BaPb2F6 (space group P-3m1) | HSE06 | calculated lowest direct bandgap: 6.14 eV
Al(NH3)2Br3 (space group C2/m) | HSE06+D3 | calculated lowest direct bandgap: 5.31 eV | density: 3.04 g/cm³ | decomposition energy ΔEd (compound minus competing phases): 17 meV atom⁻¹
Cs2SrBeI6 (space group Cmc21) | HSE06 | calculated lowest direct bandgap: 4.84 eV
Pb2SiO4 (space group C2) | r²SCAN | calculated lowest direct bandgap: 3.89 eV
NaAlTe2 (space group Fdd2) | HSE06 | calculated lowest direct bandgap: 3.02 eV | calculated band gap in the presence of spin-orbit coupling: 2.78 eV
Ba2PbMoO6 (space group R3) | HSE06 | calculated lowest direct bandgap: 2.31 eV | calculated band gap in the presence of spin-orbit coupling: 2.20 eV
Tl2SnF4 (space group Fmm2) | HSE06 | calculated lowest direct bandgap: 2.88 eV
Li2PbF4 (space group I422) | HSE06 | calculated lowest direct bandgap: 6.04 eV
wurtzite-derived beta-CuGaO2 | HSE06 | calculated lowest direct bandgap: 1.74 eV; vs measured: band gap 1.47 eV (powder, diffuse reflectance absorption edge)
KMgP (space group P4/nmm) | HSE06 | calculated lowest direct bandgap: 2.65 eV
K2Al2Sb2O7 (space group P-3m1) | r²SCAN | calculated lowest direct bandgap: 4.05 eV
MgZnO2 (space group R-3m) | HSE06 | calculated lowest direct bandgap: 4.84 eV; vs measured: MgZnO2 (alloy, P63mc): band gap 4.5 eV (film)